[DFT (PBEsol)] Cu2Ta [Immm] (remark: without LO-TO splitting): top optical phonon = 215 cm-1
[HSEsol] CuPtBa2N [P4/mmm] (remark: without LO-TO splitting): top optical phonon = 843 cm-1
[DFT (PBEsol)] LiO8 [Cm], at p = 6 GPa (remark: without LO-TO splitting): top optical phonon = 1526 cm-1
[DFT (PBEsol)] InCuAgSc [F-43m], (001) in-plane biaxial strain of +2% (remark: without LO-TO splitting): top optical phonon = 220 cm-1
[DFT (PBEsol)] Zn3Hg2SSe4 [R3m], (11-20) in-plane biaxial strain of +1.2% (remark: without LO-TO splitting): top optical phonon = 301 cm-1
[DFT (r2SCAN)] pyrite-type ruthenium ditelluride (remark: without LO-TO splitting): top optical phonon = 229 cm-1; vs measured: highest zone-centre phonon = 247 cm⁻¹ (single crystal, 80 K, far-infrared reflectance peak)
[hybrid DFT (HSE06)] PbSnSr2Si [Pm], (010) in-plane biaxial strain of +1.2% (remark: without LO-TO splitting): top optical phonon = 281 cm-1
[DFT (PBEsol)] Sn2Au2MgSr [P-3m1], constrained to the SrMgAu2Ga2 lattice (remark: without LO-TO splitting): top optical phonon = 240 cm-1
[BEEF-vdW] NbTiCN [P4/mmm], constrained to the ZrNbCN lattice (remark: without LO-TO splitting): top optical phonon = 470 cm-1
[DFT (PBEsol)] cobalt distannide [I4/mcm] (remark: without LO-TO splitting): top optical phonon = 230 cm-1
[DFT (PBEsol)] Fr2CuAgTiSe4 [C222], on the lattice of Fr2CuAgTiTe4 (remark: without LO-TO splitting): top optical phonon = 315 cm-1
[PET-OMat-S (machine-learned potential)] ZnPt2Mg3Si2 [P3m1] (remark: without LO-TO splitting): top optical phonon = 332 cm-1